Task: estimate the WC result for La2Mn2O3S2 (I4/mmm) (remark: not the ground state).
Answer: theoretical E<sub>gap</sub> 0.00 eV

Task: estimate the r2SCAN+D3(BJ) result for SnCl<sub>4</sub> (tetrachlorostannane) (C2/c) (at 3 GPa).
Answer: theoretical E<sub>gap</sub> 3.47 eV

Task: estimate the DSH result for CsCaLaI<sub>6</sub> (P312).
Answer: theoretical E<sub>gap</sub> 6.10 eV

Q: What does r²SCAN give for MoP (molybdenum monophosphide) (Fm-3m)?
A: The theoretical E<sub>gap</sub> is 0.00 eV.
As measured, MoP (P-6m2) has a band gap of 0 eV (a metal, no gap).

Q: What does r²SCAN give for Sc2S3 (R-3c) (+1.6% biaxial strain in the (11-20) plane)?
A: The theoretical E<sub>gap</sub> is 1.85 eV.
In experiments on unstrained Sc2S3 (Fddd), the band gap is 2.8 eV.

Task: estimate the HSE06 result for TlCdRhI<sub>6</sub> (P312).
Answer: theoretical E<sub>gap</sub> 1.94 eV

Q: What does HSE06 give for CaMo<sub>2</sub>O<sub>4</sub> (I4<sub>1</sub>/amd) (+2.4% uniaxial strain along [100])?
A: The theoretical E<sub>gap</sub> is 2.09 eV.

Q: What does HSE06 give for Ti<sub>2</sub>WNi (Fm-3m)?
A: The theoretical E<sub>gap</sub> is 0.00 eV.

Task: estimate the HSE06+D3(BJ) result for 2H-tungsten(IV) selenide (+0.5% uniaxial strain along [11-20]).
Answer: theoretical E<sub>gap</sub> 1.48 eV
In the lab, unstrained WSe2 (P63/mmc) shows a band gap of 1.23 eV.

Task: estimate the optB88-vdW result for ScAu<sub>4</sub> (C2/m).
Answer: theoretical E<sub>gap</sub> 0.00 eV

Q: What does PBEsol give for InGaBP<sub>3</sub> (Imm2)?
A: The theoretical E<sub>gap</sub> is 0.26 eV.

Q: What does HSE06 give for YRu<sub>2</sub>Cu<sub>2</sub>C (P4/mmm) (on the lattice of YRu2Zn2C)?
A: The theoretical E<sub>gap</sub> is 0.00 eV.

Q: What does DD-PBE0 give for C<sub>4</sub>F<sub>12</sub>P<sub>2</sub> (P-1) (at 1.5 GPa)?
A: The theoretical E<sub>gap</sub> is 7.06 eV.

Task: estimate the WC result for Rb<sub>2</sub>LiYI<sub>6</sub> (Fm-3m).
Answer: theoretical E<sub>gap</sub> 2.83 eV

Task: estimate the HSE06 result for MgHfO3 (R-3).
Answer: theoretical E<sub>gap</sub> 6.73 eV

Task: estimate the r²SCAN result for Mg<sub>2</sub>NiZn (Fm-3m).
Answer: theoretical E<sub>gap</sub> 0.00 eV